Computed values

crystal, space group, case, method, remark, theoretical band gap [eV], expt.
Ir2S3, "Pbcn, #60", "(010) surface plane, 6.0-Å-thick slab", HSE06, "doubtful: the run may have ended in a false, metastable or unconverged electronic or spin state", 0.00, -
Ag4Bi3SbO4S4, "I4mm, #107", -, HSE06+D3, -, 1.25, -
HfV2Ga4, I4/mmm, -, HSE06, -, 0.00, "band gap 0 eV (a metal, no gap)"
Au3Cu, -, "(0001) surface slab, ~12 Å slab cut parallel to the {0001} planes of the hexagonal parent structure", HSE06, -, 0.00, -
Co2P2O7, "P21/c, #14", -, HSE06, not the ground state, 4.79, -
SnGeO4, C2/m, -, HSE12, -, 4.61, -
Ti2GeSi3, "Pmm2, #25", -, PBEsol, -, 0.00, -
TiMnS4, "C2/m, #12", -, HSE06, -, 0.00, -